First-principles data

Ti2Si3 (titanium silicide) [#194]; r²SCAN+rVV10; mean atomic volume: 16.5 A^3/atom
InAuO2 (indium gold oxide) [#194]; HSE (remark: doubtful: two programs disagree under PBEsol); average nearest-neighbor distance: 2.077 Å; lattice parameter c: 12.31 Å
CsH2KS2 [#6]; HSE; calculated E_g^dir: 4.052 eV
Na2HfAs2 (sodium hafnium arsenide) [#164]; GGA-PBEsol; formation energy: -0.55 eV atom⁻¹
BIn4P5 [#119]; PET-MAD-S 1.6 (machine-learned potential); incompressibility: 77 GPa
fcc ErH2; GGA-PBEsol; cell parameter a: 5.146 Å; calculated density: 8.249 g/cm^3; average nearest-neighbor distance: 2.228 Å; shortest H–neighbor distance in the first coordination shell: 2.228 Å; longest H–neighbour distance in the first coordination sphere: 2.228 Å [experiment: a = 5.123 Å (fcc), density 8.36 g/cm³ (fluorite)]
Y3AgZn2 intermetallic [#164]; HSE (remark: without LO-TO splitting); maximum zone-center phonon frequency (no LO-TO splitting): 151 cm-1
Al2B2InN5 [#44], -1.5% axial strain in the [001] direction; SOGGA11; E(ε) − E(0): 2.164 meV per atom; σ_uniaxial (tensile > 0): -4.889 GPa
Zr6MoSn intermetallic [#200]; optB88-vdW; formation energy: -0.11 eV atom⁻¹
CaOSeZn [#186], with the lattice vectors of CaZnOS; HSE; average nearest-neighbor distance: 2.106 Å; mean bond length between the Se site and its 3 nearest neighbours: 2.408 Å
HfSn2 intermetallic [#63], -2.25% equibiaxial strain in (001); GGA-PBEsol (remark: without LO-TO splitting); maximum zone-center phonon frequency (no LO-TO splitting): 178 cm-1
VNiGa intermetallic [#107], with the lattice vectors of VRuGa; GGA-PBEsol; calculated bandgap energy: 0.00 eV
Mg2CdZnO4 (magnesium cadmium zinc oxide) [#121]; LC-ωPBE; calculated bandgap energy: 8.31 eV
La2Ni2SiAs [P-6m2]; GGA-PBEsol (remark: doubtful: two programs disagree under PBEsol); ρ × λ parallel to the c axis: 161.2 10⁻¹⁶ Ω m²
B2Na2O6Zr [#166]; MACE-MPA-0 (machine-learned potential); minimum optical phonon frequency ω_min at the Γ point (imaginary modes negative): -145.9 cm-1
stibnite-type Bi2S3, +1.5% equibiaxial strain in (100); r²SCAN+D3(BJ)-ATM; mean atomic volume: 25.6 A^3/atom [experiment: unstrained Bi2S3 (Pnma): volume 24.91 Å³/atom (diffraction)]